PBEsol predicts that Al2NP (space group P-4m2) (uniaxial strain ∥ [100]: -1.6%) has a c lattice constant of 4.928 Å, a density of 2.797 g/cm^3, an average nearest-neighbor distance of 2.052 Å, a minimum distance from Al to its nearest neighbors of 1.967 Å, a longest Al–X distance (X = first-shell neighbor) of 1.982 Å and a mean strain normal to the load axis of 0.551 %.
PBEsol predicts that barium manganese antimonide (BaMn2Sb2) (space group I4/mmm) (uniaxial strain ∥ [100]: +1%) (remark: not the ground state) has a c lattice constant of 12.47 Å, a density of 6.581 g/cm^3, an average nearest-neighbor distance of 2.831 Å, a minimum distance from Sb to its nearest neighbors of 2.645 Å, a longest Sb–X distance (X = first-shell neighbor) of 2.648 Å and a mean strain normal to the load axis of -0.382 %. Experimentally, unstrained BaMn2Sb2 (tetragonal ThCr2Si2-type, I4/mmm) has a = 4.397, c = 14.33 Å (single crystal, 300 K, single-crystal XRD).
r2SCAN gives tetragonal scheelite VBiO4 ((110)-plane biaxial strain: -1.5%) a c lattice constant of 11.45 Å, a density of 7.173 g/cm^3, an average nearest-neighbor distance of 1.834 Å, a minimum distance from V to its nearest neighbors of 1.720 Å, a longest V–X distance (X = first-shell neighbor) of 1.723 Å and an ε⊥ (normal to the (110) plane) of 1.434 %. Experimentally, unstrained VBiO4 (pucherite, Pbcn) has a density of 6.57 g/cm³. Experimentally, unstrained VBiO4 (tetragonal scheelite type, I41/a) has a = 5.147, c = 11.722 Å.
r2SCAN predicts that AlB2-type TaB2 (space group P6/mmm) (+2.4% biaxial strain in the (10-10) plane) has a c lattice constant of 3.391 Å, a density of 11.87 g/cm^3, an average nearest-neighbor distance of 1.988 Å, a minimum distance from Ta to its nearest neighbors of 2.446 Å, a longest Ta–X distance (X = first-shell neighbor) of 2.479 Å and an ε⊥ (normal to the (10-10) plane) of -1.192 %. Experiment gives unstrained TaB2 (C32 (AlB2 type), P6/mmm) a = 3.098, c = 3.225 Å. Experiment gives unstrained TaB2 (P6/mmm) a density of 12.54 g/cm³.
r2SCAN gives ZnMgSSe (space group R3m) ((10-10)-plane biaxial strain: -1.6%) a c lattice constant of 19.29 Å, a density of 3.736 g/cm^3, an average nearest-neighbor distance of 2.380 Å, a minimum distance from Zn to its nearest neighbors of 2.324 Å, a longest Zn–X distance (X = first-shell neighbor) of 2.458 Å and an ε⊥ (normal to the (10-10) plane) of 1.428 %.
r2SCAN predicts that La2AsTe (space group R-3m) ((11-20)-plane biaxial strain: -0.5%) has a c lattice constant of 22.28 Å, a density of 6.280 g/cm^3, an average nearest-neighbor distance of 3.104 Å, a minimum distance from As to its nearest neighbors of 3.045 Å, a longest As–X distance (X = first-shell neighbor) of 3.059 Å and an ε⊥ (normal to the (11-20) plane) of 0.388 %.
rVV10 predicts that GeIn2S2Te2 (space group R3m) (remark: doubtful) has a c lattice constant of 39.50 Å.
r2SCAN predicts that Cd2HgZn3S6 (space group P3m1) (-2% biaxial strain in the (10-10) plane) has a c lattice constant of 19.36 Å, a density of 5.116 g/cm^3, an average nearest-neighbor distance of 2.378 Å, a minimum distance from Zn to its nearest neighbors of 2.298 Å, a longest Zn–X distance (X = first-shell neighbor) of 2.404 Å and an ε⊥ (normal to the (10-10) plane) of 2.127 %.
PBEsol gives gallium niobium oxide (GaNbO4) (space group I-4) (uniaxial strain ∥ [110]: -1%) a c lattice constant of 8.468 Å, a density of 2.516 g/cm^3, an average nearest-neighbor distance of 1.822 Å, a minimum distance from O to its nearest neighbors of 1.820 Å and a longest O–X distance (X = first-shell neighbor) of 1.831 Å.
r2SCAN gives ZnMg4Se2Te3 (space group I-4m2) (remark: doubtful: two programs disagree under PBEsol) a c lattice constant of 30.90 Å.
r2SCAN predicts that B4N3As (space group P3m1) ((0001)-plane biaxial strain: -1.2%) (remark: doubtful: two programs disagree under PBEsol) has a c lattice constant of 9.355 Å, a minimum distance from As to its nearest neighbors of 1.884 Å, a longest As–X distance (X = first-shell neighbor) of 2.072 Å and an ε⊥ (normal to the (0001) plane) of 0.237 %.
r2SCAN predicts that MgZnO2 (space group P-6m2) (+1% biaxial strain in the (10-10) plane) has a c lattice constant of 4.319 Å, a density of 4.494 g/cm^3, an average nearest-neighbor distance of 2.001 Å, a minimum distance from Mg to its nearest neighbors of 2.000 Å, a longest Mg–X distance (X = first-shell neighbor) of 2.159 Å and an ε⊥ (normal to the (10-10) plane) of -1.235 %.